[r2SCAN meta-GGA] NiPd14Zn (space group Amm2): nearest neighbours (Ni–Pd) = 2.62 Å, nearest neighbours (Pd–Zn) = 2.65 Å, nearest neighbours (Pd–Pd) = 2.71 Å
[r2SCAN meta-GGA] Au3Cu8 (space group C2/m, monoclinic): unscreened plasma energy of free electrons = 8.05 eV, least unscreened plasma energy over polarisations = 7.89 eV, plasmonic quality −ε1/ε2 at 633 nm = 1.1, sunlight absorbed by an opaque piece = 22 %, daylight through a 10 nm film = 39 %, width of hyperbolic range = 0.00 eV
[r2SCAN meta-GGA] SnMg2LaGe (space group I4mm, tetragonal): theoretical band gap with spin-orbit coupling = 0.00 eV
[r²SCAN+rVV10] Ba2SeS (space group I41/amd): distance to the next valence band = 0.00 eV
[r²SCAN+U] TiRhMnO6 (space group P-31c, trigonal): quadrupole coupling size (O) = 5.56 MHz, highest NQR line (O) = 1.55 MHz
[r2SCAN meta-GGA] Pd3NiSr2As4 (space group P-4m2, tetragonal): mean Bader charge (Sr) = 1.43 e, mean Bader charge (Ni) = 0.02 e, mean Bader charge (Pd) = -0.42 e, mean Bader charge (As) = -0.40 e
[HSE06 hybrid DFT] Pu3AlS6 (space group Cmc21, orthorhombic): theoretical least direct gap = 2.46 eV
[r2SCAN meta-GGA] TbB2C2 (space group P4/mbm): colour CIELAB (L*) = 58, colour CIELAB (a*) = 18, colour CIELAB (b*) = 9, colour CIELAB (C*) = 20
[r²SCAN+rVV10 shifted to the HSE06 gap] C12H20OS4 (space group P-1, triclinic): onset of direct absorption at 1 per μm = 4.35 eV, theoretical onset above band gap = 0.44 eV, onset of direct absorption at 10 per μm = 4.78 eV, direct absorption at 589 nm = 0.00 per μm, efficiency of an ideal solar cell 0.5 μm thick by direct absorption = 0.0 %
[r²SCAN+U] W2BaO6 (space group C2/m, monoclinic) (remark: Two compounds that might be among its lowest competing phases, W8O21 (from the Materials Project, space group Pbam, with 116 atoms in its primitive cell) and W25O73 (from the Materials Project, space group P2/c, with 196 atoms in its primitive cell), went uncalculated, so the energy above the hull may be too low): energy above hull = 68 meV/atom
[r2SCAN meta-GGA] TaRuO4 (space group I41md, tetragonal): states at the Fermi level per eV per atom of its element (Ru 4d) = 0.37, states at the Fermi level per eV per atom of its element (Ta 5d) = 0.020, states at the Fermi level per eV per atom of its element (O 2p) = 0.025
[r2SCAN meta-GGA] CaPt3Si (space group I4mm): field gradient Vzz (Ca) = 1.74 ×10²¹ V/m², field gradient's asymmetry (Ca) = 0.00, quadrupole coupling size (Ca) = 1.72 MHz, highest NQR line (Ca) = 0.368 MHz, field gradient Vzz (Si) = -4.00 ×10²¹ V/m², field gradient's asymmetry (Si) = 0.00